Computed values

scandium gallium aluminum nitride Sc3GaAl2N6 (Amm2) by PET-OMat-S+D3(BJ) (machine-learned potential) -> lowest ω_opt(Γ) (< 0 if imaginary) -188.1 cm-1
ordered InSe0.5S0.5 (R3m) by SevenNet-0+D3(BJ) (machine-learned potential) -> arithmetic mean of the Voigt and Reuss shear moduli 14.64 GPa, VRH Young's modulus 38.89 GPa, elastic tensor component C11 75.24 GPa, elastic tensor component C12 34.95 GPa, elastic tensor component C13 17.73 GPa, elastic tensor component C33 56.56 GPa
ordered Al0.75Ga0.25P (Cm) by DFT-PBEsol -> lowest ω_opt(Γ) (< 0 if imaginary) 88.98 cm-1, average electronic part of the relative permittivity 8.947, static refractive index n(0) averaged over directions 2.991
Ti3GeO8 (P4/mmm) by vdW-DF-C09 (remark: doubtful: the gap is so narrow that the bands may be crossed or inverted) -> calculated smallest valence-to-conduction band gap at the same k-point 0.123 eV
Zr3GeO8 (Amm2) by SCAN (remark: doubtful: it includes the strain energy of another functional's geometry) -> formation energy per atom -3.21 eV per atom
BSb (F-43m) by GLLB-SC -> calculated energy band gap 1.10 eV
LiBSe2 (R3m) by DFT-PBE -> lowest ω_opt(Γ) (< 0 if imaginary) 63.50 cm-1
Sc2GeTiO7 (Cm) by DFT-r2SCAN (remark: doubtful) -> harmonic average of the effective mass of holes over crystal directions 4.515 m_0
Ru2CuAl6 (C2/m), at 5 GPa by optB86b-vdW -> density of states within about 0.2 eV of the Fermi energy 0.211 states/eV per atom
ordered Cd0.4Zn0.6Se0.2Te0.8 (R3m), at a pressure of 0.5 GPa by DFT-PBEsol -> atomic volume 28.9 Å³/atom
niobium carbide (P-6m2) by DFT-PBEsol -> atomic volume 11.3 Å³/atom; vs lab value: NbC (Fm-3m): volume 11.16 Å³/atom (diffraction)
ordered In0.5Ga0.5N (P-4m2) by PBE0 -> calculated energy band gap 1.77 eV; vs lab value: In0.5Ga0.5N (alloy, wurtzite, P63mc): band gap 1.75 eV (film, 295 K, optical absorption)